Computed values

[DFT (PBE)] Pb2ZrFeO6 (space group Fm-3m, no. 225): computed band-gap energy = 0.00 eV
[MACE-MPA-0 (machine-learned potential)] m-HfO2: cell volume per atom = 11.8 Å3/atom [experiment: volume 11.53 Å³/atom (diffraction)]
[PBE+D3] CdO (space group Fm-3m): vL (polycrystal) = 4.826 km s⁻¹, polycrystalline shear wave velocity = 2.364 km s⁻¹, Debye temperature from elastic wave velocities = 331.9 K [experiment: Debye temperature 415 K (cubic)]
[DFT (PBEsol)] SrPbZr2O6 (space group I-42m, no. 121), ε_biax = +1.5% in the (001) plane: εzz (z normal to the (001) plane) = -0.857 %
[DFT (PBEsol)] tetragonal PbTiO3 (space group P4mm), -1% biaxial strain in the (001) plane: lowest q = 0 optical phonon frequency ν_opt (minus sign if imaginary) = 97.74 cm⁻¹, relative permittivity εr (electronic contribution, averaged over directions) = 6.924, n∞ (orientational average) = 2.631 [experiment: unstrained PbTiO3 (P4mm): electronic permittivity 7 (300 K); unstrained PbTiO3 (tetragonal, P4mm): refractive index 2.75 (at 589 nm)]
[DFT (r2SCAN)] ordered MgS0.5Se0.5 (space group P-4m2, no. 115), ε_biax = +2.4% in the (001) plane: elastic strain energy = 4.050 meV per atom, mean in-plane stress σ∥ (positive = tensile) = 1.087 GPa
[SCAN] Ti2HfC3 (space group I4/mmm, no. 139): computed band-gap energy = 0.00 eV
[vdW-DF] RuNi2Ge (space group Fm-3m, no. 225): computed band-gap energy = 0.00 eV
[HSE06@PBE] ordered Al0.625Ga0.375Te0.5Se0.5, 2D slab, -1.6% in-plane biaxial strain: computed band-gap energy = 1.74 eV
[DFT (r2SCAN)] ordered In0.25Ga0.5Al0.25As (space group Cm, no. 8): cell volume per atom = 24.2 Å3/atom
[DFT (PBEsol)] ordered LiCl0.75Br0.25 (space group C2/m, no. 12): length of lattice vector a = 12.08 Å, unit cell dimension b = 3.645 Å, c-axis lattice parameter = 6.321 Å, mass per unit volume = 2.594 g cm⁻³, mean nearest-neighbor separation = 2.527 Å, conventional unit-cell parameter β = 100.0 °
[DFT (PBEsol)] NiCo2SiGe (space group P3m1, no. 156), [11-20]–[0001] shear strain: +4.5%: D(E) averaged from about 0.2 eV below to about 0.2 eV above EF = 0.772 states/eV per atom, elastic strain energy = 5.267 meV per atom, shear stress component = 3.153 GPa
[revPBE] Rh2AuAg (space group P2/m, no. 10): D(E) averaged from about 0.2 eV below to about 0.2 eV above EF = 1.519 states/eV per atom, mean Fermi velocity ⟨vF⟩ = 2.918 10⁵ m/s
[DFT (PBE)] PtCu2 (space group C2/m), +2% biaxial strain in the (001) plane: longest center-to-vertex distance in the Cu coordination polyhedron = 2.799 Å, εzz (z normal to the (001) plane) = -1.777 %
[r2SCAN+D3(BJ)] ordered InAs0.8Sb0.2 (space group I-4m2, no. 119): computed band-gap energy = 0.00 eV
[DFT (PBE)] ZrGe3O8 (space group C222, no. 21): cell volume per atom = 12.1 Å3/atom